Calculated properties

Task: estimate the PET-MAD-S 1.6 (machine-learned potential) result for CaSrS2 [P4/mmm, no. 123] (-1.5% biaxial strain in the (001) plane).
Answer: volume 25 Å³/atom

Q: What does GGA-PBEsol give for ZnCdMg2Te4 [Cm, no. 8] (+1.5% uniaxial strain along [010])?
A: The volume is 32 Å³/atom.

Task: estimate the DFT-LDA result for rock-salt quicklime [Fm-3m, no. 225] (+1.6% biaxial strain in the (111) plane).
Answer: volume 13 Å³/atom
When unstrained CaO (Fm-3m) is measured, the volume is 13.92 Å³/atom (300 K, diffraction).

Q: What does optB88-vdW give for ReSnS4 [Cm, no. 8]?
A: The volume is 21 Å³/atom.